Computed values

When AlB2-type HfB2 (space group P6/mmm) (+0.8% [0001] uniaxial strain) is calculated with r2SCAN meta-GGA, the lattice parameter a is 3.129 Å, the length of lattice vector c is 3.505 Å, the mass density is 11.18 g/cm³, the average nearest-neighbor distance is 2.044 Å, the shortest Hf–neighbor distance in the first coordination shell is 2.517 Å and the maximum first-shell Hf–neighbour separation r_max is 2.517 Å. In experiments on unstrained HfB2 (P6/mmm), the density is 11.21 g/cm³. In experiments on unstrained HfB2 (ZrB2 type, hexagonal, P6/mmm), a = 3.141, c = 3.47 Å (X-ray diffraction).
We ran r2SCAN meta-GGA on ordered Mg0.25Cd0.5Zn0.25O (space group P3m1) (remark: doubtful: it includes the strain energy of another functional's geometry) and found that its formation energy is -1.69 eV per atom.
When spinel Cr2CdSe4 (under uniaxial strain of +2% in the [111] direction, other dimensions fixed) is calculated with GGA-PBE, the calculated VBM–CBM gap is 0.37 eV. In the lab, unstrained Cr2CdSe4 (spinel, Fd-3m) shows a band gap of 1.32 eV.
When Ni8Ge3Si5 (space group Pm) is calculated with GGA-PBEsol, the average DOS within approximately ±0.4 eV of the Fermi level is 0.281 states/eV per atom.
We ran r2SCAN meta-GGA on a sheet of Ga5InTe5Se (biaxial in-plane strain ε = +2.25%) (remark: doubtful) and found that its E_vac − E_VBM is 5.63 eV.
When ordered In0.75Ga0.25P (space group Cm) (-0.5% biaxial strain parallel to (100)) is calculated with GGA-PBE, the hole effective mass mh* harmonically averaged over directions is 0.145 m_e, the E(ε) − E(0) is 0.580 meV per atom and the direction-averaged in-plane stress σip (positive for tension) is -0.703 GPa.
We ran DFT-LDA on ZnTe (-0.8% biaxial strain parallel to (001)) and found that its calculated Eg^dir is 1.105 eV. When unstrained ZnTe (cubic, F-43m) is measured, the band gap is 2.2 eV (298 K).
We ran revPBE on In2O3 (space group C2/m) and found that its formation energy is -1.34 eV per atom. Experimentally, In2O3 (Ia-3) has a formation enthalpy of -925.27 kJ/mol (298 K).
When FeB (space group I41/amd) is calculated with revTPSS, the magnetic moment per atom is 0.69 μB per atom. In the lab, FeB (beta-FeB type, Pnma) shows a saturation moment per atom of 0.55 μB (4 K, magnetometry).
We ran vdW-DF-cx on Zn2NI (space group P3m1) and found that its C33 is 73.98 GPa, its C44 is 5.57 GPa and its Poisson's ratio (Voigt–Reuss–Hill average) is 0.330.
We ran GGA-PBE on ordered Ta1.5Nb1.5Pb (space group R32) (-1.2% biaxial strain parallel to (0001)) and found that its V/N is 19.4 Å3/atom.
We ran GGA-PBEsol on In3NPAs (space group Cm) and found that its formation energy is 0.02 eV per atom.
We ran GGA-PBEsol on monoclinic ZrO2 (space group P21/c) (+3% biaxial strain in the (001) plane, other dimensions held) and found that its average nearest-neighbor distance is 2.114 Å, its shortest Zr–neighbor distance in the first coordination shell is 2.085 Å and its maximum first-shell Zr–neighbour separation r_max is 2.367 Å.
We ran PET-OMat-S (machine-learned potential) on TiBe (space group Pm-3m) and found that its V/N is 12.6 Å3/atom.
We ran SevenNet-0 (machine-learned potential) on ZrCrN2 (space group P-6m2) and found that its formation energy is -0.70 eV per atom.
When FeCl2 (space group C2/m) (+1.5% biaxial strain in the (001) plane) is calculated with rev-vdW-DF2 (remark: not the ground state; doubtful), the average DOS within approximately ±0.4 eV of the Fermi level is 0.944 states/eV per atom.